DFT results

Sc2SiS (space group Cmcm) / r²SCAN / formation energy per atom -1.50 eV atom⁻¹
zinc titanium fluoride (ZnTiF6) (space group R-3), temperature: 300 / Boltzmann equation in PET-MAD, on a structure that the potential relaxed and DFT didn't / MLIP-BTE fraction of phonon thermal conductivity arising from intermode tunneling at 300 K 14.78 % / MLIP-BTE ratio of four-phonon to total scattering for heat-conducting modes at T = 300 K 16.7 % / MLIP-BTE mean free path Λ_50 at 50% thermal conductivity accumulation at 300 K 6.5 nm / κ_lat (a axis, 300 K, MLIP-BTE) 2.69 W/mK / lattice thermal conductivity along the b axis at 300 K from the Boltzmann transport equation with a machine-learning potential 2.69 W/mK / κ_ph ∥ c (300 K, BTE, ML potential) 3.64 W/mK
copper indium aluminum selenide (Cu2InAlSe4) (space group I-4) / strained cells' stresses (r2SCAN+rVV10) / longitudinal modulus M passed to AMSET 104 GPa
mercury beryllium selenide (Hg3BeSe4) (space group I-42m) / r2SCAN+rVV10 / volume per atom 25.4 Å³/atom
magnesium zinc sulfide (Mg2ZnS3) (space group Cmc2_1) / r2SCAN+rVV10 / theoretical E_P at the smallest direct gap 3.97 eV
La3B2N4 (space group Immm) / r²SCAN / magnetic moment 0.00 μB/atom
calcium gallium nitride (Ca3Ga2N4) (space group C2/c) / r²SCAN / lattice thermal conductivity along the most conductive direction at 300 K (BTE, r2SCAN) 5.76 W/mK
orthorhombic LaCrO3 / r²SCAN / volume per atom 11.7 Å³/atom [lab value: volume = 11.76 Å³/atom (293 K, diffraction)]
intermetallic PrRuSn (space group Pnma) / r²SCAN / volume per atom 22.9 Å³/atom
Nd4GaTe3 (space group P2/c) / r2SCAN+rVV10, for the best-conducting or the mean polarisation (remark: above a zero of ε1 at 0.63 eV that is too damped to count) / lowest plasmon resonance energy (max-conductivity or avg. polarization) 14.27 eV
lithium tin hydride (Li4Sn2H) (space group Cmmm) / r²SCAN / formation energy per atom -0.39 eV atom⁻¹
sodium magnesium tin sulfide (Na2MgSnS4) (space group I-4) / r²SCAN / volume per atom 25.6 Å³/atom
Y3Cu2Al7 (space group R-3m), (10-10) surface / r²SCAN / surface formation energy 1.42 J/m2
PdSb3 (space group Im-3) / r²SCAN / volume per atom 26.8 Å³/atom
Pb3(BO3)2 (space group C2/m) / HSE / theoretical band-gap energy 3.75 eV
Li2NiO2F (space group C2/m), temperature: 300, grain: 50 / Boltzmann equation in r2SCAN+U / mean phonon Γ/ω at 300 K (r2SCAN+U BTE) 3.24 % / relative contribution of phonon coherences to the lattice thermal conductivity at 300 K (BTE, r2SCAN+U) 5.46 %